Computed values

compound  symmetry  system  method  remark  average volume per atom [Å³/atom]  measured
tetragonal YTaO<sub>4</sub>  I-4m2  +1.6% biaxial strain parallel to (001)  MACE-MPA-0+D3(BJ) (machine-learned potential)  -  15.2  unstrained YTaO4 (P2/c): volume 12.21 Å³/atom (diffraction)
monoclinic In<sub>2</sub>TeS  Cm  -  PET-MAD-S 1.6 (machine-learned potential)  -  30.0  -
orthorhombic CuGaO<sub>2</sub>  Cmmm  -  vdW-DF-cx  -  12.7  CuGaO2 (R-3m): volume 11.32 Å³/atom (diffraction)
tetragonal MnNi<sub>3</sub>  P4/mmm  under uniaxial strain of -0.8% in the [001] direction  PET-OMat-S (machine-learned potential)  -  10.8  unstrained MnNi3 (Pm-3m): volume 11.60 Å³/atom (diffraction)
monoclinic MnRuP<sub>2</sub>  P2<sub>1</sub>/m  -4.5% biaxial strain parallel to (100)  rev-vdW-DF2  -  11.7  -
tetragonal Cs<sub>2</sub>SnPbCl<sub>6</sub>  P4/mmm  -2% biaxial strain parallel to (001)  PET-MAD-S 1.6+D3(BJ) (machine-learned potential)  -  33.8  -
fluorite TiO2  Fm-3m  -  MACE-MPA-0 (machine-learned potential)  -  9.4  TiO2 (P42/mnm): volume 10.41 Å³/atom (diffraction)
NbMoSSe3  P3m1  +2% uniaxial strain along [1-100]  GFN1-xTB (tight binding)  -  18.5  -
tetragonal SnCdO<sub>2</sub>  P4/nmm  -  DFT-LDA  -  15.2  -
rhombohedral Ge<sub>3</sub>C  R3m  -  r2SCAN meta-GGA  -  17.3  -
GeVCSn  P3m1  -  AM05  not the ground state  17.8  -
tetragonal SrTiO<sub>3</sub>  P4mm  -  DFT (PBEsol)  doubtful  11.8  SrTiO3 (Pm-3m): volume 11.91 Å³/atom (diffraction)